Computed values

Task: estimate the hybrid DFT (HSE06) result for HfO4Sn (space group Pmn2_1).
Answer: calculated least direct gap 4.18 eV

Task: estimate the PBE with harmonic solubility and trapping result for H dissolved in Pd with a vacancy fraction of 200 ppm under +0.6 GPa at T = 25 °C (remark: positive pressure is hydrostatic tension).
Answer: log10 of the apparent Sieverts' constant in mol/(m³ Pa^½) 3.07

Q: What does DFT (r2SCAN) give for a (111)-oriented AcGe2Ni surface (space group Pmmn) (spin polarization neglected)?
A: The work function is 3.37 eV.

Task: estimate the r2SCAN+rVV10 result for Ti2Sb (space group I4/mmm).
Answer: volume 18.8 Å³/atom

Q: What does vdW-DF3-opt2 give for Br2PY2 (space group P-3m1)?
A: The exfoliation energy is 15.0 meV/Å².

Task: estimate the r2SCAN+rVV10 result for a (010)-oriented H3N3Th2 surface (space group Cm) (remark: perhaps lowered by a distortion).
Answer: surface energy 0.70 J/m2

Q: What does hybrid DFT (HSE06) give for AgAlO2 (space group Pna21)?
A: The calculated band gap is 2.40 eV.
Measurements on AgAlO2 (Pna21) find a band gap of 2.8 eV (powder).

Q: What does r2SCAN+rVV10 give for AlLi2Pt (space group F-43m)?
A: The density is 7.27 g/cm³, the energy above competing phases is -19 meV/atom, the cohesive energy is 3.97 eV/atom and the states at Fermi level is 0.33 per eV per atom.